rigid-ion Morse (force field) gives Al2SiO5 in Pnnm (-0.75% biaxial strain in the (001) plane) a cell volume per atom of 10 Å^3/atom. Experiment gives unstrained Al2SiO5 (Pnnm) a volume of 10.71 Å³/atom (295 K, diffraction).

PET-OMat-S (machine-learned potential) predicts that ordered ZnS0.6Te0.4 in No. 5 has a cell volume per atom of 24 Å^3/atom.

MACE-MPA-0 (machine-learned potential) gives FePb2TaO6 in No. 51 (remark: not the ground state) a cell volume per atom of 13 Å^3/atom.

MACE-MPA-0 (machine-learned potential) predicts that ordered TaAs0.5P0.5 in No. 44 (+4.5% uniaxial strain along [010]) has a cell volume per atom of 17 Å^3/atom.

r²SCAN+SOC gives AgIn in No. 12 (-1.5% biaxial strain in the (001) plane) a cell volume per atom of 21 Å^3/atom.

PET-OMat-S (machine-learned potential) predicts that InAlAsSb in Pmm2 has a cell volume per atom of 30 Å^3/atom.

PBE+D3(BJ) predicts that SiS2 in No. 194 has a cell volume per atom of 17 Å^3/atom. In experiments on SiS2 (I-42d), the volume is 21.34 Å³/atom (diffraction).

r2SCAN predicts that BaHfSi3O9 in No. 188 (-0.8% biaxial strain in the (0001) plane) has a cell volume per atom of 14 Å^3/atom. In the lab, unstrained BaHfSi3O9 (P-6c2) shows a volume of 14.20 Å³/atom (diffraction).

r2SCAN gives Ir in No. 227 a cell volume per atom of 15 Å^3/atom. Experiment gives Ir (Fm-3m) a volume of 14.15 Å³/atom (diffraction).

PBEsol gives SrClI in No. 216 a cell volume per atom of 35 Å^3/atom.

PET-OMat-S (machine-learned potential) predicts that MoTiC2 in No. 166 has a cell volume per atom of 10 Å^3/atom.

PBE predicts that ZnSc2Se2Te2 in C2 has a cell volume per atom of 32 Å^3/atom.